[GGA-PBEsol] GeMoSi₃Ti₃ (space group Pm, No. 6), -3% [100] uniaxial strain (remark: doubtful: it relaxed to a cell whose proportions differ from the given one's by over 8%): mean density of states in a window of roughly ±0.2 eV centred on EF = 0.592 states/eV per atom, strain energy Es = 6.961 meV atom⁻¹, uniaxial normal stress (compression negative) = -4.678 GPa
[MACE-MPA-0+D3(BJ) (machine-learned potential)] Lu₂NbO₈Ta (space group P2, No. 3): mean atomic volume = 11.8 Å^3/atom
[rev-vdW-DF2] HfPdSe4 (space group P2/m): mean atomic volume = 22.7 Å^3/atom
[HSE06@PBE] F₄InLi (space group R-3m, No. 166): computed VBM–CBM gap = 5.92 eV
[GGA-PBE] Co₃Mn₃Pt₂ (space group P-4m2, No. 115), +0.5% [001] uniaxial strain: mean density of states in a window of roughly ±0.2 eV centred on EF = 1.470 states/eV per atom, spin polarization near EF = -7.52 %, highest spin moment of any atom = 3.261 Bohr magnetons, strain energy Es = 0.127 meV atom⁻¹, uniaxial normal stress (compression negative) = 0.554 GPa
[r²SCAN] AlAuMn₂ (space group Pmmm, No. 47), (001) in-plane biaxial strain of +0.75%: mean density of states in a window of roughly ±0.2 eV centred on EF = 0.609 states/eV per atom, ⟨vF⟩ = 3.910 10⁵ m/s, spin polarization near EF = -46.59 %, highest spin moment of any atom = 3.578 Bohr magnetons
[GGA-PBE] hafnium titanate (HfTiO₄) (space group Pmn2₁, No. 31), at p = 2 GPa: mean atomic volume = 11.7 Å^3/atom
[PBE+D3(BJ)] silver aluminum telluride (AgAlTe₂) (space group Amm2, No. 38): mean atomic volume = 26.1 Å^3/atom; vs expt.: AgAlTe2 (I-42d): volume 29.31 Å³/atom (diffraction)
[GGA-PBEsol] O₄SiSn (space group Cmmm, No. 65), (100) in-plane biaxial strain of -4.5%: longest center-to-vertex distance in the O coordination polyhedron = 2.189 Å, perpendicular strain ε⊥ along the (100) normal = 2.248 %
[GGA-PBE] Be2RuPt (space group P4/mmm), +2.4% shear strain between [100] and [001]: mean density of states in a window of roughly ±0.2 eV centred on EF = 0.622 states/eV per atom, ⟨vF⟩ = 4.763 10⁵ m/s, strain energy Es = 1.989 meV atom⁻¹, shear stress = 2.407 GPa
[LDA+U] O₈TiVW₂ (space group Immm, No. 71), (001) in-plane biaxial strain of -2.4% (remark: not the ground state): magnetic moment per atom = 0.20 μB per atom
[r²SCAN] BeCSSi, sheet: ΔEf = 0.11 eV/atom
[HSE06@PBE] CdZnTe2 (space group P3m1), -3% uniaxial strain along [11-20], other dimensions held: computed smallest direct gap = 1.344 eV
[GGA-PBE] C₃HfTa₂ (space group P-3m1, No. 164): mean atomic volume = 11.6 Å^3/atom
[GW (G₀W₀@PBE)] WMoS2Se2 (space group Pm): computed VBM–CBM gap = 1.15 eV; vs expt.: WMoS2Se2 (alloy, P63/mmc): optical gap 1.74 eV (nanostructure, UV-Vis absorbance)
[GGA-PBEsol] MnCo2 (space group P-3m1), +1% uniaxial strain along [1-100]: mean density of states in a window of roughly ±0.2 eV centred on EF = 1.565 states/eV per atom, ⟨vF⟩ = 2.812 10⁵ m/s, strain energy Es = 1.320 meV atom⁻¹, uniaxial normal stress (compression negative) = 4.289 GPa